Simulation summary

Within DFT (r2SCAN), Hf₄CN₃ (R3̄m) is found to have a density of states within about 0.2 eV of the Fermi level of 0.255 states/eV per atom. Within DFT (PBE), a substitutional Ga impurity at the Al site in layered hexagonal aluminum nitride (P6₃/mmc) (site fraction 1/16) is found to have a substitution energy of 2.37 eV. A neutral Ge vacancy (site 4 of 5) in Sn₃Ge₅ (R3m) (Ge-rich limit, 32-atom supercell) was studied in DFT (PBEsol), where its formation energy equals 1.73 eV. A sheet of GeSb2Te4 (R3m) (2 layers) was studied in r²SCAN+rVV10, where its cleavage energy equals 0.35 J/m². GaIn₃Se₄ (Pm) was studied in PBE+D3(BJ), where its mean spacing of the layers equals 8.207 Å. The (001) surface of α-cristobalite GeO2 (P41212) (5.4 Å film) was studied in DFT (PBEsol), where its surface energy equals 1.62 J/m². TiLuB₄ (Immm) was studied in MACE-MPA-0 (machine-learned potential), where its bulk modulus equals 242 GPa. Within BLYP, the GeSi₂ (001) surface (C2/c) (H-passivated thin film, t = 12.9 Å) is found to have an ionization energy of 4.33 eV. Within DFT (PBEsol), a substitutional Hf impurity at the Zr site in NiAs-type zirconium monotelluride (site fraction 1/18) is found to have a lattice constant a of 3.695 Å, a lattice constant c of 7.858 Å, a mean distance from the doped site to its 6 nearest neighbours of 2.891 Å and a change in volume per atom of -0.163 %. A neutral Pt vacancy in PtSeTe (P3m1) (periodic cell with 27 atoms) was studied in DFT (PBEsol), where its density of states within about 0.4 eV of the Fermi level equals 0.393 states/eV per atom. Within DFT (r2SCAN), the NbHf₄C₃N₂ (010) surface (Imm2) (slab thickness = 9.0 Å) is found to have a work function of 2.91 eV. BST50 (BaSrTi₂O₆) (R3m) was studied in DFT (PBE), where its lattice constant a equals 5.658 Å and its lattice constant c equals 13.95 Å. Within WC, the (001) surface of NaTl (Fd-3m) (11.2 Å film) (remark: doubtful: it includes the strain energy of another functional's geometry) is found to have a surface energy of 0.40 J/m². Within LDA (VWN), a sheet of CdI2-type MgI2 (P-3m1) (1 layer) is found to have an electron effective mass of 0.39 electron masses. Within PET-MAD-S 1.6+D3(BJ) (machine-learned potential), a sheet of InGaSe2 (R3m) (2 layers) is found to have a cleavage energy of 0.30 J/m². A substitutional As impurity at the Sb site (5-fold site) in thorium diantimonide (ThSb₂) (Cmme) (1-in-16 doping, with +1.5% equibiaxial strain parallel to (110)) was studied in DFT (PBEsol), where its lattice constant a equals 6.097 Å, its lattice constant b equals 6.267 Å, its lattice constant c equals 9.134 Å, its mean distance from the doped site to its 5 nearest neighbours equals 3.122 Å and its change in volume per atom equals -0.636 %. Within r²SCAN+D3(BJ), the fcc copper (111) surface (slab thickness = 16.8 Å) (remark: doubtful: it includes the strain energy of another functional's geometry) is found to have a surface energy of 1.97 J/m². In the lab, Cu (Fm-3m) shows a mean surface energy of 1.67 J/m² (near melting point). the rock-salt calcium selenide (110) surface (slab thickness = 6.3 Å) was studied in hybrid DFT (HSE06), where its computed band gap equals 1.98 eV. When bulk CaSe (Fm-3m) is measured, the band gap is 3.85 eV. the Sn₄Ni₃ (001) surface (C2/m) (slab thickness = 5.1 Å) was studied in DFT (r2SCAN) (remark: doubtful: it includes the strain energy of another functional's geometry), where its surface energy equals 0.92 J/m². Within DFT (PBEsol), the (101) facet of nickel(II) oxide (NiO) (P4₂/mmc) (slab thickness = 4.9 Å) is found to have a mean distance to the nearest neighbour of 1.800 Å, a distance between the film's outermost nuclei of 3.503 Å and a shortest distance between two atoms of 1.754 Å. BiSi₂NbO₈ (I4̄m2) was studied in DFT (r2SCAN), where its volume equals 11.6 Å³ per atom. Within DFT (LDA), a neutral Ga vacancy (next to 4 As) in AlGa₂As₂Sb (Imm2) (periodic cell with 30 atoms) (remark: doubtful) is found to have a net spin moment of the cell of 0.000 μB and a largest spin moment on one atom of 0.000 μB. the B1 hafnium monocarbide (001) surface (slab thickness = 14.0 Å) was studied in MACE-MPA-0 (machine-learned potential), where its surface energy equals 2.01 J/m². When HfC (phase not stated) is measured, the mean surface energy is 2.13 J/m² (1723 K, multiphase equilibrium). Within DFT (PBE), the (112̄0) facet of molybdenum phosphide (MoP) (P6̄m2) (slab thickness = 8.1 Å) is found to have a surface energy of 2.41 J/m². Within DFT (PBEsol), a substitutional Zn impurity at the In site in GaInAu (F4̄3m) (site fraction 1/8) is found to have a substitution energy of 0.20 eV. Within TPSS, the (010) surface of InGa2Al2As5 (Imm2) (6.1 Å film) is found to have an ionization energy of 5.02 eV. A neutral O vacancy in Zr₃O (P6₃22) (O-rich limit, 24-atom supercell) was studied in MACE-MPA-0 (machine-learned potential), where its formation energy equals 5.83 eV. The (010) surface of W2Mo (Cmmm) (9.5 Å film) was studied in DFT (PBE), where its surface energy equals 3.62 J/m². Cd₂Ni₃Ti₃Si (Amm2) was studied in DFT (r2SCAN), where its formation energy equals -0.32 eV per atom. Li₄H₈O₄Br₃Cl (Pm) was studied in DFT (r2SCAN) (remark: doubtful: it includes the strain energy of another functional's geometry), where its formation energy equals -1.42 eV per atom. Within WC, the Ni₃Pd₂Co (010) surface (Amm2) (slab thickness = 3.7 Å) is found to have a magnetic moment of 0.84 μB per atom. Within WC, Hf₄C₃N (Pm3̄m) is found to have a computed band gap of 0.00 eV.